Q: What does r²SCAN+rVV10 give for Pt$_2$Te$_3$(0001) (R$\bar{3}$m)?
A: The WF is 4.67 eV.

Q: What does r2SCAN give for Ca$_2$IrIn$_8$ (P4/mmm)?
A: The formation energy is -0.41 eV atom⁻¹.

Task: estimate the HSE06 result for Hf$_7$SiO$_{16}$ (P1).
Answer: magnetic moment 0.00 Bohr magnetons per atom

Task: estimate the HSE06+D3 result for Cd5TeS4 (I-4m2).
Answer: magnetic moment 0.00 Bohr magnetons per atom

Task: estimate the r2SCAN result for CaMnBi$_2$ (P4/nmm).
Answer: maximum local magnetic moment 4.26 μ_B, J$_s$ 0.00 T, magnitude of the spin polarisation of the Fermi-level density of states 0.00 % and magnetic energy difference ΔE = E$_{other}$ − E$_{FM}$ (lowest-energy other order) -260 meV per magnetic atom
In the lab, it shows an ordered moment of 3.68 μB (single crystal, for Mn, 50 K, single-crystal neutron diffraction).

Task: estimate the r2SCAN result for Li$_2$RhGa (F$\bar{4}$3m).
Answer: density 5.91 g/cm3, E$_{compound}$ − E$_{competing}$ phases -45 meV atom⁻¹, atomization energy per atom 3.35 eV atom⁻¹ and DOS at E$_F$ 0.31 per eV per atom

Q: What does r2SCAN give for Zr2Ni17 (R-3m)?
A: The maximum local magnetic moment is 0.60 μ_B, the J$_s$ is 0.38 T, the magnitude of the spin polarisation of the Fermi-level density of states is 63 % and the magnetic energy difference ΔE = E$_{other}$ − E$_{FM}$ (lowest-energy other order) is 24 meV per magnetic atom.

Q: What does r2SCAN give for calcium-ferrite-type CaGa$_2$O$_4$?
A: The average volume per atom is 10.3 A^3/atom.
Experimentally, CaGa2O4 (P21/c) has a volume of 13.29 Å³/atom (diffraction).

Q: What does r2SCAN give for the (321) surface of ye'elimite (Ca4Al6O12(SO4)) (I-43m) (remark: may be polar)?
A: The E$_{surf}$ is 1.27 J m-2.

Task: estimate the r2SCAN result for Ni$_2$GaAs(11$\bar{1}$) (P2$_1$/c) (spin polarization neglected).
Answer: E$_{surf}$ 1.29 J m-2

Q: What does r2SCAN give for Y4AsS3 (I4/mmm)?
A: The average volume per atom is 22.0 A^3/atom.

Task: estimate the HSE06 result for Ni(NH$_3$)$_2$C$_2$O$_4$ (C2/m).
Answer: theoretical E$_g$^dir 4.29 eV

Q: What does r2SCAN give for Nd$_3$Th$_8$ (R$\bar{3}$m) (remark: 4f moments left out)?
A: The magnetic moment is 0.00 Bohr magnetons per atom.

Task: estimate the r²SCAN+U result for FeAsO$_3$ (Pnma).
Answer: density 5.44 g/cm3 and E$_{compound}$ − E$_{competing}$ phases 130 meV atom⁻¹

Q: What does r2SCAN give for ZnInPS (R3m)?
A: The formation energy is -0.61 eV atom⁻¹.

Q: What does r2SCAN give for Au$_2$RhIn (P4/mmm)?
A: The bulk elastic modulus is 154 GPa.